Q: What does anisotropic Eliashberg theory in r²SCAN give for GePd<sub>2</sub>Sr (R-3m)?
A: The anisotropic Eliashberg T<sub>c</sub> (r2SCAN) is 1.2 K.

Experiment gives CrB (Cmcm) a bulk modulus of 269 GPa (powder, X-ray diffraction under hydrostatic compression).
Q: What does PBEsol give for CrB (Cmcm)?
A: The bulk modulus B<sub>0</sub> is 322 GPa.